crystal & space group & method & remark & result & measured \\
\hline
L10 PdAu & P4/mmm & DFT-r2SCAN & - & mean Fermi speed 5.743 10⁵ m/s & - \\
Pb-Sn compound PbSn & Pmma, orthorhombic & WC & doubtful & mean Fermi speed 6.126 10⁵ m/s & - \\
hexagonal close-packed Rh & - & DFT-PBEsol & doubtful & mean Fermi speed 3.904 10⁵ m/s & - \\
Ga & Cmce, orthorhombic & r2SCAN+D3(BJ) & doubtful & mean Fermi speed 7.697 10⁵ m/s & - \\
Fe2CoNi & P4/mmm & DFT-PBE & doubtful & mean Fermi speed 2.398 10⁵ m/s & - \\
B2 CoFe & Pm-3m & DFT-PBEsol & - & mean Fermi speed 3.688 10⁵ m/s; near-E$_{F}$ spin polarization -58.34 %; largest on-site spin moment 2.720 μB & ordered moment 2.9 μB (for Fe) \\
Co-Fe-Al compound Co$_{2}$FeAl & Fm$\bar{3}$m, cubic & DFT-PBE & - & mean Fermi speed 6.312 10⁵ m/s; largest on-site spin moment 2.713 μB & CoFe0.5Al0.5 (Pm-3m): ordered moment 2.68 μB (film, 10 nm, for Fe, 300 K, XMCD sum rules) \\
CrB-type ZrSi & - & DFT-PBEsol & doubtful & mean Fermi speed 4.866 10⁵ m/s & - \\